Calculated properties

Calculations on NiSbSe$_{4}$ (P2/m) (+1.5% biaxial strain in the (001) plane) with DFT-PBEsol yield a volume of 21.1 Å³/atom. Calculations on Ag3Cd (P63/mmc) (+1.5% uniaxial strain along [0001]) with DFT-PBE yield a volume of 18.4 Å³/atom. With PET-OMat-S (machine-learned potential), we obtain for SnF$_{2}$ (P4$_{1}$2$_{1}$2) (+0.8% uniaxial strain along [100]) a volume of 19.4 Å³/atom. In the lab, unstrained SnF2 (P212121) shows a volume of 18.11 Å³/atom (diffraction). Calculations on Sn3Si3C4Ge2 (P3m1) (+1% uniaxial strain along [1-100]) with rev-vdW-DF2 yield a volume of 16.9 Å³/atom. Calculations on GeSc$_{2}$Se$_{2}$Te$_{2}$ (I$\bar{4}$m2) with PET-OMAD-S (machine-learned potential) yield a volume of 25.6 Å³/atom. Calculations on TaVNbCN2 (Amm2) (-3% biaxial strain in the (010) plane) with DFT-PBEsol yield a volume of 10.3 Å³/atom. With DFT-PBE, we obtain for MoGeSi (Cmmm) (+2.4% uniaxial strain along [001]) a volume of 14.7 Å³/atom. Calculations on NbRuCuAl (Pmmm) (+0.8% biaxial strain in the (001) plane) with MACE-MPA-0 (machine-learned potential) (remark: doubtful: it relaxed to a cell whose proportions differ from the given one's by over 8%) yield a volume of 14.7 Å³/atom. Calculations on MgAl2CGe (P3m1) (at 1.5 GPa) with DFT (r2SCAN) yield a volume of 15.1 Å³/atom. With DFT (r2SCAN), we obtain for Ti2ZrNbGe2Si6 (C222) (+1.6% biaxial strain in the (010) plane) a volume of 15.6 Å³/atom. With PET-OMAD-S (machine-learned potential), we obtain for β-Lu$_{2}$Si$_{2}$O$_{7}$ a volume of 12.7 Å³/atom. In experiments on it, the volume is 12.51 Å³/atom (293 K, diffraction). Calculations on SrMnO$_{3}$ (P6$_{3}$/mmc) (no spin) with DFT-PBE yield a volume of 12.2 Å³/atom. Calculations on YIn$_{3}$O$_{6}$ (R3) with PET-OMat-S (machine-learned potential) yield a volume of 13.7 Å³/atom. With SevenNet-l3i5+D3(BJ) (machine-learned potential), we obtain for Ta$_{3}$Nb$_{3}$Br$_{16}$ (Cm) (+1% biaxial strain in the (001) plane) a volume of 25.8 Å³/atom. Calculations on NbWMo$_{2}$S$_{8}$ (Imm2) (-0.5% biaxial strain in the (010) plane) with PBE+D3(BJ) yield a volume of 17.4 Å³/atom. With PBE+D3(BJ), we obtain for Pd$_{2}$Te$_{2}$SeS (P3m1) (P3m1 order with 38% unlike pairs) a volume of 20.5 Å³/atom. With MACE-MPA-0 (machine-learned potential), we obtain for MoPt$_{5}$ (Cm) a volume of 15.6 Å³/atom. With SevenNet-l3i5 (machine-learned potential), we obtain for HfTi$_{3}$O$_{8}$ (Immm) a volume of 11.2 Å³/atom. With PBE+U, we obtain for RbCoF4 (Amm2) a volume of 16.5 Å³/atom. With rVV10, we obtain for In$_{2}$ScAl$_{2}$N$_{5}$ (R3m) a volume of 13.7 Å³/atom. With GFN1-xTB (tight binding), we obtain for GeSi$_{2}$N$_{4}$ (R3m) (at 7.5 GPa) a volume of 9.1 Å³/atom. Calculations on Hf$_{3}$ZrS$_{8}$ (P$\bar{4}$2m) with AM05 yield a volume of 19.7 Å³/atom. Calculations on In4O4SeS (P-6m2) (-0.5% biaxial strain in the (0001) plane) with DFT (r2SCAN) yield a volume of 15.3 Å³/atom. With Tersoff (force field), we obtain for wurtzite SiGe (P63mc) (-1.5% uniaxial strain along [1-100]) a volume of 21.1 Å³/atom. Calculations on AgBiO$_{2}$ (R$\bar{3}$m) (+0.5% biaxial strain in the (0001) plane) with PBE+D3(BJ) yield a volume of 19.0 Å³/atom. With DFT-PBE, we obtain for GeO2 (C2/c) (+1.6% biaxial strain in the (001) plane) a volume of 17.0 Å³/atom. In the lab, unstrained GeO2 (P42/mnm) shows a volume of 9.21 Å³/atom (diffraction). Calculations on LiZn (R$\bar{3}$m) (at 6 GPa) with PET-OMat-S (machine-learned potential) yield a volume of 13.4 Å³/atom. In experiments on LiZn (Fd-3m) at ambient pressure, the volume is 15.14 Å³/atom (diffraction). Calculations on ZrAs (P6$_{3}$/mmc) (started as wurtzite) with DFT-PBEsol yield a volume of 24.0 Å³/atom. With rev-vdW-DF2, we obtain for NiPS$_{3}$ (C2/m) a volume of 18.1 Å³/atom. Calculations on GeSi$_{3}$ (Fmm2) with optB88-vdW yield a volume of 22.9 Å³/atom. Calculations on Al$_{3}$PAs$_{2}$ (P3m1) (-1.2% biaxial strain in the (0001) plane) with DFT-PBEsol yield a volume of 21.7 Å³/atom. With rigid-ion Morse (force field), we obtain for MgZn$_{3}$O$_{4}$ (Cm) (-1.2% biaxial strain in the (100) plane) a volume of 11.6 Å³/atom.